revPBE run on trigonal Fe₂SeTe (space group P3m1, #156) finished: near-Fermi-level density of states (DOS, window half-width ≈ 0.2 eV) = 1.207 states/eV per atom, average band velocity magnitude at EF = 1.179 10⁵ m/s, largest atomic spin magnetic moment = 2.866 μB
PET-OMAD-S+D3(BJ) (machine-learned potential) run on trigonal Mg₄H₂O₅ (space group P3̄m1, #164), +1% [11̄00] uniaxial strain finished: mean atomic volume = 8 A^3/atom
MACE-MPA-0 (machine-learned potential) run on tetragonal TiZrGe₂O₈ (space group I4̄m2, #119) finished: formation energy per atom = -2.5 eV/atom
r2SCAN run on hexagonal K₅NaSe₃ (space group P6̄2m, #189) finished: theoretical band gap = 1.6 eV
r2SCAN run on In2AlP2As (space group P3m1), -1.5% biaxial strain in the (0001) plane finished: directional harmonic mean hole mass ⟨1/mh*⟩⁻¹ = 0.207 m_e
PBEsol run on trigonal CdHgBe₂S₄ (space group P3m1, #156), +0.75% [0001] uniaxial strain finished: minimum optical phonon frequency ω_min at the Γ point (imaginary modes negative) = 24.96 1/cm
PBE run on Pd2Si (space group P63/mmc) finished: formation energy per atom = -0.5 eV/atom; vs experiment: Pd2Si (P-62m): formation enthalpy -240.2 kJ/mol
PBE run on rhombohedral Pb₄S₂SeTe (space group R3m, #160), -1% isotropic strain within the (0001) plane finished: E_strain = 1.381 meV per atom, avg. in-plane stress (+ = tension) = -0.728 GPa
SevenNet-0 (machine-learned potential) run on monoclinic CsLuC₂O₆ (space group C2/c, #15), at 20 GPa finished: mean atomic volume = 11 A^3/atom
PBE+D4 run on Zn2SeS (space group P63mc), P3m1 order with 50% unlike pairs (remark: doubtful: it includes the strain energy of another functional's geometry) finished: total energy minus that of the P3m1 configuration in which 25% of pairs are unlike = 0.362 meV per atom
r2SCAN run on TiSi5N8 (space group R-3m) finished: directional harmonic mean hole mass ⟨1/mh*⟩⁻¹ = 0.595 m_e
PBEsol run on orthorhombic RuW₂NbO₈ (space group Cmmm, #65), +3% [001] uniaxial strain finished: mean atomic volume = 11 A^3/atom
LDA run on rock-salt HgTe (space group Fm-3m) finished: mean atomic volume = 26 A^3/atom; vs experiment: HgTe (F-43m): volume 33.70 Å³/atom (diffraction)
PBE run on BaAl4Si3 (space group P4/mmm) (remark: without LO-TO splitting) finished: highest phonon wavenumber at q = 0 (without LO–TO splitting) = 359 1/cm
rev-vdW-DF2 run on trigonal Ge₂VSbTe₅ (space group P3m1, #156), -0.5% [112̄0] uniaxial strain finished: mean atomic volume = 28 A^3/atom
GW (G0W0 from PBEsol) run on orthorhombic iron disulphide (remark: doubtful: the step to a band edge, which was taken from another method's bands, may not hold here) finished: theoretical band gap = 0.7 eV